{"formula": "In3Ir(BO3)4", "sg": "P-1, no. 2", "xc": "r²SCAN", "shear modulus [GPa]": 82, "Young's modulus [GPa]": 215}
{"formula": "Ca3Fe2Te2O12", "sg": "I4_1/acd, no. 142", "case": "(001) face", "xc": "r²SCAN", "surface energy [J/m²]": 1.06}
{"formula": "BiInSe2", "sg": "P2_1/m, no. 11", "xc": "r2SCAN+rVV10", "shear modulus [GPa]": 14, "Young's modulus [GPa]": 35}
{"formula": "Cd30InRuTe24Se8", "sg": "Cmm2, no. 35", "xc": "r2SCAN+rVV10", "remark": "the magnetic order is undecided", "net magnetic moment [μB per atom]": 0.00}
{"formula": "ordered Tl3CdBr1.5Cl3.5", "sg": "Cm, no. 8", "xc": "r2SCAN+rVV10", "density [g/cm³]": 6.08, "energy above competing phases [meV/atom]": 40, "cohesive energy [eV/atom]": 2.87}
{"formula": "SrCa3Cd2O6", "sg": "C2/m", "xc": "r²SCAN", "density [g/cm³]": 5.22, "energy above competing phases [meV/atom]": 18, "cohesive energy [eV/atom]": 4.79}
{"formula": "Pb2HfO6", "sg": "Pbcn", "xc": "r²SCAN", "calculated band gap [eV]": 1.12}
{"formula": "VO2(IO3)", "sg": "Pc", "case": "scheme: MBD-FI, parts: layers", "xc": "HSE06+TS (on r2SCAN+D4's structures)", "exfoliation energy in HSE06+TS [meV/Å²]": 36.0}
{"formula": "ordered In2Se2.5S0.5", "sg": "I-4m2, no. 119", "xc": "r2SCAN+rVV10", "shear modulus [GPa]": 18, "Young's modulus [GPa]": 48}
{"formula": "PbScAlS4", "sg": "P2_1, no. 4", "xc": "HSE", "calculated band gap [eV]": 2.86}
{"formula": "Y3Co2B2N3", "sg": "I4/mmm, no. 139", "case": "neutral vacant N site (Va_N), N-rich limit", "xc": "r²SCAN", "formation energy [eV]": 3.40}
{"formula": "PtTi2O6", "sg": "P4_2/mnm, no. 136", "xc": "r²SCAN", "volume [Å³ per atom]": 10.6}
{"formula": "Rb4PbSnGe2", "sg": "I-4", "xc": "HSE", "calculated least direct gap [eV]": 1.41, "calculated band gap with spin-orbit coupling [eV]": 1.20}
{"formula": "Os2Ir3Pd2", "sg": "R-3m, no. 166", "case": "treated as non-magnetic", "xc": "r²SCAN", "density [g/cm³]": 19.35, "cohesive energy [eV/atom]": 6.44, "states at Fermi level [per eV per atom]": 1.079}
{"formula": "Hf2Nb2Ge2C3", "sg": "P-3m1, no. 164", "xc": "r²SCAN", "net magnetic moment [μB per atom]": 0.00}
{"formula": "Ba2Ac2GeSe2S", "sg": "Pmma, no. 51", "xc": "r²SCAN", "net magnetic moment [μB per atom]": 0.00}
{"formula": "PaHfC2", "sg": "R-3m, no. 166", "xc": "r²SCAN", "net magnetic moment [μB per atom]": 0.00}
{"formula": "CrGe2", "sg": "I4/mcm", "xc": "r²SCAN", "volume [Å³ per atom]": 15.6}
{"formula": "TiV5C6", "sg": "C2/m, no. 12", "case": "interstitial H atom (H_i)", "xc": "r²SCAN", "binding energy of one added H atom [eV]": -1.56, "volume that one added H atom takes up [Å³]": 3.7, "change of the cell's net moment with one H atom added [μB]": 0.00}
{"formula": "Ca8AuB5N10", "sg": "P4/mmm, no. 123", "xc": "r²SCAN", "shear modulus [GPa]": 31, "Young's modulus [GPa]": 82}
{"formula": "CrZr30TiO15N33", "sg": "P1, no. 1", "xc": "r²SCAN", "density [g/cm³]": 5.68}
{"formula": "magnesium ferrite", "sg": "C222_1, no. 20", "xc": "r²SCAN", "shear modulus [GPa]": 82, "Young's modulus [GPa]": 215, "expt.": "MgFe2O4 (alloy, Fd-3m): shear modulus 80.1 GPa (ultrasonics at 300 MPa)"}
{"formula": "Ta2W3Re2Al2", "sg": "I4/mmm, no. 139", "case": "(001) face", "xc": "r2SCAN+rVV10", "surface energy [J/m²]": 2.02}
{"formula": "RhCu3H", "sg": "C2/m", "xc": "r²SCAN", "formation energy [eV per atom]": 0.01}